At the HSEsol level, alpha-silicon nitride ((11-20) biaxial strain, ε = +3%) shows a calculated lowest direct bandgap of 6.062 eV. Experiment gives unstrained Si3N4 (P31c) an optical gap of 5.6 eV (powder, diffuse reflectance edge).
At the HSE06 level, rocksalt indium nitride [#225] ((110) biaxial strain, ε = -0.8%) shows a calculated lowest direct bandgap of 1.981 eV, a strain energy E_s of 2.026 meV atom⁻¹ and an average in-plane stress (tensile positive) of -3.280 GPa. In the lab, unstrained InN (P63mc) shows a band gap of 0.69 eV.
At the LDA level, rhombohedral WSSe [#160] ((0001) biaxial strain, ε = +0.5%) shows a calculated lowest direct bandgap of 1.794 eV. In experiments on WSSe (alloy, P63/mmc), the optical gap is 1.77 eV (1 layer, micro-photoluminescence peak).
At the DD-r²SCANH level, tetragonal Mg4CdS4Se [#119] (-4.5% biaxial strain parallel to (110), zero out-of-plane strain) shows a calculated lowest direct bandgap of 4.903 eV.